Computed values

Within TPSS, the neutral V_Sb defect (site 1 of 2) in BiSbSeTe2 [Cm] (30-atom host supercell) (remark: doubtful: the moment doesn't fit the electron count, so bands are partly filled on this k-mesh) is found to have a net magnetic moment of the simulation cell (spin only) of 1.375 μ_B and a largest single-site spin moment (m_max) of 0.111 μ_B. A two-dimensional structure of ordered Hf0.5Zr0.5SeTe [P2/m] (thickness 1 layer) was studied in PBE+D3(BJ), where its mean NN distance equals 2.744 Å, its thickness t measured between outermost atomic centres equals 3.729 Å, its lattice parameter a equals 3.817 Å and its length of lattice vector b equals 6.609 Å. Within DFT-PBE, the (010) surface of TiPtCuAl3 [Amm2] (3.7 Å film) is found to have a surface energy of 1.65 J/m^2. A two-dimensional structure of ordered W0.5Mo0.5Te2 [Pmma] (thickness 1 layer) was studied in DFT (r2SCAN), where its computed energy gap equals 1.20 eV. Within PBE+D3, N substituting for O (site 2 of 10) in MgGe2O5 [Pc] (1 in 20) (remark: doubtful: it includes the strain energy of another functional's geometry) is found to have a substitution energy of 3.95 eV. Within r2SCAN+rVV10, the Bi_Se defect (site 1 of 4) in Pt3SSe4Te [Cm] (1 in every 12 substituted) is found to have a D(E) averaged from about 0.4 eV below to about 0.4 eV above EF of 0.220 states/eV per atom. Within hybrid DFT (HSE06), a neutral O interstitial in BaTiO3 [Pm] (30-atom cell) is found to have a computed largest Eg near the Fermi energy of 3.452 eV and a computed energy gap between occupied and unoccupied states of 3.452 eV. Experimentally, BaTiO3 (perovskite) has a band gap of 3.2 eV (approximate, undoped). Within DFT-PBEsol, ZrMoN2 [P-6m2] is found to have a bulk modulus of 294 GPa. Within AM05, a vanadium substitutional on Cd in ordered Cd0.5Hg0.5S0.5Te0.5 [P3m1] (+0.8% biaxial strain in the (0001) plane (indexed on the ordered cell), 11.1% V doping) (remark: doubtful: the moment doesn't fit the electron count, so bands are partly filled on this k-mesh) is found to have a computed energy gap between occupied and unoccupied states of 0.000 eV. the (110) Hf2IMgN3 surface [P4/mmm] (film 9.0 angstroms in thickness) was studied in DFT-PBE, where its IP equals 4.69 eV. A neutral Te vacancy (6-fold site) in Sb2Te3 [R-3m] (35-atom cell, Sb-rich) was studied in r2SCAN+D3(BJ) (remark: doubtful: it includes the strain energy of another functional's geometry), where its energy of formation equals 1.55 eV. The neutral V_Cr defect in B2CrNb2 [P4/mbm] (30-atom host supercell) was studied in DFT-PBE, where its D(E) averaged from about 0.4 eV below to about 0.4 eV above EF equals 0.375 states/eV per atom. Within DFT (r2SCAN), the Ta_Re defect in cubic rhenium trioxide (11.1% Ta-doped) (remark: doubtful: the k-mesh, or the interpolation on it, may be too coarse) is found to have a D(E) averaged from about 0.4 eV below to about 0.4 eV above EF of 0.228 states/eV per atom. Within DFT-PBE, ClKO3 phase II (remark: doubtful: it relaxed to a cell whose proportions differ from the given one's by over 8%) is found to have a volume per atom of 18.3 Å^3/atom. Measurements on ClKO3 (P21/m) find a volume of 17.05 Å³/atom (diffraction). Within PBE+D3(BJ), a neutral Ti interstitial in TiPtSe2Te2 [Pm] (24-atom cell) is found to have a maximum host-atom displacement Δr_max of 2.967 Å. Within DFT-PBEsol, Y3FeCu [P63/m] is found to have a magnetic moment per atom of 0.04 Bohr magnetons per atom.